Computed values

Q: What does HSE06@PBE give for the (10-10) face of lithium aluminum gallium oxide (Li<sub>3</sub>Al<sub>2</sub>GaO<sub>6</sub>) (No. 157) (4.6 Å thick)?
A: The theoretical minimum vertical band gap is 3.899 eV.

Task: estimate the HSE06@PBE result for matlockite-type PbFI.
Answer: theoretical minimum vertical band gap 2.517 eV

Q: What does HSE06@PBE give for the (11-20) face of beta-sodium disulfide (No. 194) (11.2 Å thick)?
A: The theoretical minimum vertical band gap is 2.332 eV.

Task: estimate the HSE03 result for the (11-20) face of w-boron nitride (7.6 Å thick).
Answer: theoretical minimum vertical band gap 5.409 eV
In the lab, BN (hexagonal (layered), P63/mmc) shows a smallest direct gap of 6.42 eV (film, 300 K, photocurrent excitation spectroscopy).

Q: What does r2SCAN+rVV10 give for a slab model of the (11-20) surface of lithium thiogallate (LiGaS<sub>2</sub>) (thickness: approx. 8 Å, indexing: ordered cell, substitution: Se for outermost S)?
A: The theoretical minimum vertical band gap is 2.400 eV.

Task: estimate the DFT-HSE06 result for cesium hexachlorogermanate (Cs<sub>2</sub>GeCl<sub>6</sub>) (No. 225).
Answer: theoretical minimum vertical band gap 3.517 eV

Task: estimate the SCAN result for a sheet of BiSb3Se4Te2 (Pm) (2 layers).
Answer: theoretical minimum vertical band gap 0.695 eV

Task: estimate the PBE0@PBE result for the (11-20) face of wurtzite cadmium sulfide (No. 186) (6.3 Å thick).
Answer: theoretical minimum vertical band gap 3.616 eV
Measurements on bulk CdS (P63mc) find a band gap of 2.42 eV (bulk).